[PBEsol] La4TiCAs4 in P-6m2: volume = 31.2 Å3/atom
[revPBE] Pb4SSe3 in Imma: theoretical energy gap = 0.29 eV
[PET-OMat-S (machine-learned potential)] Zn6SeS2Te3 in P31m: E_form = -0.57 eV atom⁻¹
[HSE06] TiVO4 in I-4m2, starting from the F222 structure: total magnetic moment per atom = 0.17 μB per atom
[optB88-vdW] NbSbCl in P3m1: E_form = -0.60 eV atom⁻¹
[PBEsol] ordered Si0.5Ge2.5P4 in Pm: E_form = 0.20 eV atom⁻¹
[PBEsol] AgCrP2Se6, sheet, uniaxially strained in-plane by +2.4%, normal to a shortest lattice vector: average nearest-neighbour interatomic distance = 2.308 Å, thickness between the outermost atoms = 3.347 Å, shortest Cr–neighbor distance in the first coordination shell = 2.516 Å, longest Cr–X distance (X = first-shell neighbor) = 2.530 Å, resulting in-plane strain in the transverse direction = -1.001 %
[WC] half-Heusler TaFeSb, (001)-plane biaxial strain: -0.5%: harmonic mean of the directional hole effective masses = 0.946 m_0, E_strain = 1.183 meV/atom, mean in-plane stress (negative in compression) = -1.998 GPa
[HSE06@PBE] ordered Ga0.75Al0.25N in Cm: theoretical minimum direct band gap = 3.479 eV; vs experiment: Ga0.75Al0.25N (alloy, P63mc): band gap 3.95 eV (film, 106 nm, 300 K, spectroscopic ellipsometry)
[PBE] InSbSeTe2, sheet, on the lattice of BiSbSeTe2 (remark: doubtful): valence band maximum below the vacuum level = 5.46 eV
[PBEsol] MgCd2S2Se in P3m1, -2.4% equibiaxial strain in (11-20), other strain components zero: lowest optical phonon frequency at Γ (imaginary shown as negative) = 27.70 1/cm
[r2SCAN] HgFeAl4Se8 in F-43m, (001)-plane biaxial strain: +2.25%: total magnetic moment per atom = 0.29 μB per atom
[PBEsol] ordered GaSb0.75As0.25 in P-43m (remark: doubtful): average DOS within approximately ±0.2 eV of the Fermi level = 0.026 states/eV per atom
[r2SCAN] ordered Ba0.5Sr0.5TiO3 in Fm-3m, [110] axis strained by +1%, remaining dimensions unchanged (remark: doubtful): harmonic mean of the directional hole effective masses = 1.183 m_0
[PBEsol] KScO2 in R-3m, uniaxial [1-100] strain of -3% (remark: without LO-TO splitting): maximum zone-center phonon frequency (no LO-TO splitting) = 531 1/cm
[PBEsol] Zn5Ga3 in R-3m: volume = 15.5 Å3/atom
[PET-MAD-S 1.6+D3(BJ) (machine-learned potential)] ordered Ge0.5Sn0.5S1.5Se0.5 in P3m1, (0001)-plane biaxial strain: -4.5%: volume = 20.7 Å3/atom
[HSE06@PBE] defect chalcopyrite CdGa2Te4, uniaxial [001] strain of -1.5%: theoretical minimum direct band gap = 1.692 eV
[PET-MAD-S 1.6 (machine-learned potential)] Zr2Mo2C3Si in P63mc: elastic tensor component C44 = 162.3 GPa, Poisson's ratio νH in the Hill approximation = 0.259, isotropic aggregate VP = 7.056 km s⁻¹, speed of sound (shear waves, polycrystal) = 4.023 km s⁻¹, Debye temperature ΘD from the average sound velocity = 566.9 K
[AM05] ordered Ta0.25Nb0.75As0.5P0.5 in Pmm2, [001] axis strained by +2.4%, remaining dimensions unchanged: average DOS within approximately ±0.2 eV of the Fermi level = 0.180 states/eV per atom, E_strain = 7.534 meV/atom, uniaxial stress (+ tensile, − compressive) = 5.953 GPa
[GFN1-xTB (tight binding)] CoNiSi4 in P4/mmm, +0.5% biaxial strain in the (001) plane: E_strain = 0.239 meV/atom, mean in-plane stress (negative in compression) = 0.630 GPa
[PBE] SnGeSi2Se8 in Imm2: volume = 25.1 Å3/atom
[LDA] YInGa2Al2Sb6 in Cm: E_form = -0.17 eV atom⁻¹
[MACE-MPA-0 (machine-learned potential)] ordered Cd0.5Zn0.5SnSb2 in I-4, uniaxial [100] strain of -1%: volume = 34.0 Å3/atom